Computed values

| crystal | space group | case | method | remark | result | experiment |
|---|---|---|---|---|---|---|
| Mg2SSe | Pmmn | (010) surface, 21.3 Å film | PBEsol | - | γ$_{surf}$ 0.44 J/m² | - |
| SnSi$_4$ | I$\bar{4}$m2 | germanium replacing silicon (site 5 of 5), 1 out of 40 | HISS+SOC | - | calculated largest energy gap near the Fermi level 0.740 eV; calculated energy gap between occupied and unoccupied states 0.740 eV | - |
| AgInSe$_2$ | - | film with its surfaces parallel to the (11$\bar{2}$0) planes, thickness t ≈ 9 Å (ordered-cell indices), Te substitution at the outermost Se sites | HSE06 | - | ionisation energy 5.81 eV | - |
| ScZrIrCo | F-43m | - | r2SCAN | - | D(E) averaged from about 0.4 eV below to about 0.4 eV above E$_F$ 0.371 states/eV per atom; spin polarization around the Fermi energy 55.45 %; maximum atom-resolved spin moment 1.480 μB | - |
| AlBiS$_2$ (110) surface | P2/c | 9.6 Å thick layer | r2SCAN | - | electron affinity χ 4.61 eV | - |
| Fe$_5$O$_8$ (110) surface | C2/m | 4.8 Å thick layer | r²SCAN+rVV10 | - | electron affinity χ 5.67 eV | - |
| V2O3 | C2/m | (001) surface, 12.9 Å film | PBEsol | - | calculated bandgap energy 0.00 eV | bulk V2O3 (monoclinic, antiferromagnetic insulator, C2/c): band gap 0.75 eV (single crystal, optical conductivity) |
| La$_6$IrSn$_2$ | P$\bar{6}$2m | - | PET-OMat-S (machine-learned potential) | - | cell volume per atom 31.6 Å^3/atom | - |
| CoPtNi3Al3 | P4mm | (110) surface, 4.0 Å film | r2SCAN | - | mean distance to the closest neighbouring atom 2.416 Å; film thickness measured between the outermost atomic centers 2.439 Å; shortest interatomic distance 2.370 Å | - |
| YScInAl (110) surface | F$\bar{4}$3m | 5.0 Å thick layer | rev-vdW-DF2 | - | vacuum work function 3.63 eV | - |
| HoVO4 | I41/amd | - | r²SCAN0 | - | calculated energy gap between occupied and unoccupied states 5.459 eV; maximum atom-resolved spin moment 3.975 μB | - |
| Sr$_2$PdAg | P2$_1$/m | - | PET-OMat-S (machine-learned potential) | without LO-TO splitting | highest Γ-point phonon frequency 130 1/cm | - |